DFT results

1. BaRhO6Br in P312: DFT-PBEsol elastic stiffness coefficient c13 51.89 GPa, elastic stiffness coefficient c33 126.6 GPa, elastic stiffness coefficient c44 36.05 GPa, isotropic Poisson ratio (VRH) 0.312, vL (polycrystal) 5.349 km s⁻¹, transverse acoustic velocity vT in polycrystalline form 2.797 km s⁻¹
2. C30H18 in P21/c: SCC-DFTB+LJ (tight binding) (remark: doubtful) directionally averaged hole effective mass (harmonic mean) 7.939 m_0
3. Ta2Nb2SiC2 in R3m, R3m order with 21% unlike pairs: DFT (r2SCAN) mass density 10.16 g/cm³, average nearest-neighbour interatomic distance 2.260 angstrom, unit cell dimension a 3.125 angstrom, lattice parameter c 69.57 angstrom
4. HfNiSi3 in Cmmm: vdW-DF3-opt2 mean atomic volume 14.8 Å^3/atom
5. HfFeRhTl in F-43m: DFT (r2SCAN) mass density 13.97 g/cm³, average nearest-neighbour interatomic distance 2.755 angstrom, unit cell dimension a 6.363 angstrom, average of the 8 shortest interatomic distances from the Tl site 2.755 angstrom
6. Se (selenium) in R-3m, at 8 GPa: r2SCAN+D3(BJ) unit cell dimension a 3.205 angstrom, lattice parameter c 14.50 angstrom, mass density 6.101 g/cm³, average nearest-neighbour interatomic distance 2.154 angstrom, shortest Se–X distance (X in the first shell) 2.154 angstrom, largest Se–ligand distance in the first coordination shell 2.154 angstrom [experimental value: Se (grey, P3121) at ambient pressure: density = 4810 kg/m³, or 4.81 g/cm³]
7. Pd4LiAg2 in Immm: hybrid DFT (HSE06) mean atomic volume 15.5 Å^3/atom
8. RbHg2ScTe4 in I222: GLLB-SC directionally averaged hole effective mass (harmonic mean) 1.364 m_0
9. ordered W0.5Mo0.5O3, 2D form, +2% biaxial strain in its plane: SCAN calculated band gap 1.90 eV
10. CoAg4Cu3 in P3m1: DFT-PBEsol unit cell dimension a 2.721 angstrom, lattice parameter c 17.56 angstrom, mass density 10.04 g/cm³, average nearest-neighbour interatomic distance 2.646 angstrom
11. Pd3Bi2Se2 in C2/m, +1.5% uniaxial strain along [001], other dimensions held: DFT (r2SCAN) calculated band gap 0.00 eV [experimental value: unstrained Pd3Bi2Se2 (C2/m): band gap = 0 eV (a metal, no gap)]
12. HfSnPtSe6 in R3, at 3 GPa: HSE12 calculated lowest direct bandgap 1.928 eV